At the HSE06 hybrid DFT level, VTaGe4 (space group P-1, #2) shows a volume of 15.2 Å³ per atom. At the TM level, Mg2CdZnTe4 (space group P-4m2, #115) shows a volume of 32.2 Å³ per atom. According to HSE06 hybrid DFT, SrGa2B2N (space group I4/mmm, #139) (at a pressure of 5 GPa) has a volume of 12.9 Å³ per atom. According to DFT-LDA, B20 CoSi (space group P213) has a volume of 10.4 Å³ per atom. At the r2SCAN meta-GGA level, C15 TaV2 (space group Fd-3m) (-1% uniaxial strain along [110]) shows a volume of 14.9 Å³ per atom. Measurements on unstrained TaV2 (Fd-3m) find a volume of 15.29 Å³/atom (diffraction). At the TM level, CoMoCu (space group P4/nmm, #129) (remark: doubtful: the cell isn't fully relaxed) shows a volume of 12.5 Å³ per atom. At the HSE06 hybrid DFT level, Nb3Co2Cu (space group P-3m1, #164) (uniaxial strain ∥ [11-20]: -1%) shows a volume of 14.0 Å³ per atom. At the MS-B86bl level, ZrPtPdZn (space group Imm2, #44) shows a volume of 16.3 Å³ per atom. According to DFT-LDA, CsSrAs (space group P4/nmm, #129) has a volume of 37.8 Å³ per atom. According to PET-OMAD-S (machine-learned potential), SrCaO2 (space group R-3m) has a volume of 15.1 Å³ per atom. According to r2SCAN meta-GGA, LaY2LuO6 (space group P3m1, #156) has a volume of 14.0 Å³ per atom. At the DFT (PBEsol) level, Mg2PtO4 (space group Pbam, #55) shows a volume of 10.2 Å³ per atom. At the sX-LDA level, SbNSe (space group P2_1/c, #14) (remark: doubtful: the cell isn't fully relaxed) shows a volume of 29.8 Å³ per atom. At the r2SCAN meta-GGA level, LuAg2Al (space group Fm-3m, #225) shows a volume of 18.8 Å³ per atom. At the PET-MAD-S 1.6 (machine-learned potential) level, K3ClBr2 (space group P-3m1, #164) (at a pressure of 1 GPa) shows a volume of 32.5 Å³ per atom. At the rev-vdW-DF2 level, Na3Ag3Sb2 (space group R-3m, #166) shows a volume of 26.1 Å³ per atom. According to B1WC, Cd3Zn3SeTe5 (space group P3m1, #156) (at a pressure of 1.5 GPa) has a volume of 29.0 Å³ per atom. According to DFT (PBEsol), Rb2ZrBr5I (space group I4mm, #107) has a volume of 34.9 Å³ per atom. At the PET-OMat-S (machine-learned potential) level, NiAs-type niobium monosulfide (starting from the NiAs-type structure) shows a volume of 15.7 Å³ per atom. Experiment gives NbS (P63/mmc) a volume of 15.42 Å³/atom (diffraction). At the revTPSS level, CaMgAl4 (space group F-43m, #216) shows a volume of 19.9 Å³ per atom. At the r2SCAN meta-GGA level, MgSc2Zr (space group P4/mmm, #123) shows a volume of 23.8 Å³ per atom. At the PET-MAD-S 1.6 (machine-learned potential) level, Cs2LiScCl6 (space group Fm-3m, #225) (at a pressure of 1 GPa) shows a volume of 26.0 Å³ per atom. Experiment gives Cs2LiScCl6 (R-3m) at ambient pressure a volume of 27.66 Å³/atom (diffraction). At the BEEF-vdW level, InGa2B2P5 (space group R3m) shows a volume of 18.2 Å³ per atom. At the r2SCAN meta-GGA level, PbV2O6 (lead metavanadate) (space group P-31m, #162) shows a volume of 12.6 Å³ per atom. According to MACE-MPA-0 (machine-learned potential), Pd4InGaAl4 (space group C2/m, #12) (at a pressure of 3 GPa) has a volume of 16.7 Å³ per atom. At the r2SCAN meta-GGA level, YCoAl2 (space group Cmcm, #63) shows a volume of 17.6 Å³ per atom. At the DFT (PBEsol) level, NbWIrCu (space group Pmm2, #25) shows a volume of 14.6 Å³ per atom. At the HSE06 hybrid DFT level, LaPtGaN (space group P4/nmm, #129) shows a volume of 17.6 Å³ per atom. According to r2SCAN meta-GGA, MgGeSb2O8 (space group C2/m, #12) has a volume of 12.4 Å³ per atom. According to r²SCAN+D4, CuBC4N4 (copper(I) tetracyanoborate) (space group P-43m, #215) ((001) plane strained biaxially by -1.6%) has a volume of 15.4 Å³ per atom. According to PBEsol+D3, wurtzite gallium(III) nitride (space group P6_3mc, #186) (uniaxial strain ∥ [1-100]: -1.2%) has a volume of 11.3 Å³ per atom. When unstrained GaN (P63mc) is measured, the volume is 11.52 Å³/atom (diffraction). According to DFT (PBEsol), SrRu2SiAs (space group I4mm, #107) (remark: doubtful: it relaxed to a cell whose proportions differ from the given one's by over 8%) has a volume of 18.1 Å³ per atom.